Calculated properties

According to PET-OMAD-S (machine-learned potential), L12 PdAu3 has a volume of 16.3 Å³/atom. According to DFT-PBEsol, Hg4CdSeTe4 (space group R3m) has a volume of 33.3 Å³/atom. At the DFT-PBEsol level, magnesium cadmium sulfide (Mg4CdS5) (space group I-4m2) shows a volume of 23.0 Å³/atom. According to DFT-PBEsol, Na5Cl4Br (space group R-3m) has a volume of 22.9 Å³/atom. According to DFT-PBE, PtCu2 (space group Immm) has a volume of 13.3 Å³/atom. At the PBE+U level, alpha-quartz GeO2 (space group P3121) shows a volume of 13.9 Å³/atom. As measured, it has a volume of 13.54 Å³/atom (298 K, diffraction). According to PET-OMat-S+D3(BJ) (machine-learned potential), Cd2MgHgS2Te2 (space group Cm) has a volume of 29.2 Å³/atom. According to DFT-PBE, ReTe2 (space group Pa-3) has a volume of 23.3 Å³/atom. According to rev-vdW-DF2, TaAsCl (space group R3m) has a volume of 19.9 Å³/atom. According to DFT-PBE, indium gallium oxide (InGa3O6) (space group Pc) has a volume of 10.5 Å³/atom. According to DFT (LDA), NaSbTe2 (space group C2/m) has a volume of 29.6 Å³/atom. According to DFT (LDA), YSc3Cu4 (space group Im-3m) has a volume of 16.6 Å³/atom. At the DFT (LDA) level, In3P2As (space group P3m1) shows a volume of 25.9 Å³/atom. According to DFT-PBEsol, In2AlAs2Sb (space group P3m1) has a volume of 28.4 Å³/atom. According to DFT-PBEsol, rock-salt LaS has a volume of 24.4 Å³/atom. Experiment gives LaS (Fm-3m) a volume of 25.08 Å³/atom (diffraction). According to SevenNet-0 (machine-learned potential), α-MoB2 (space group P6/mmm) has a volume of 8.9 Å³/atom. Experimentally, it has a volume of 8.36 Å³/atom (diffraction).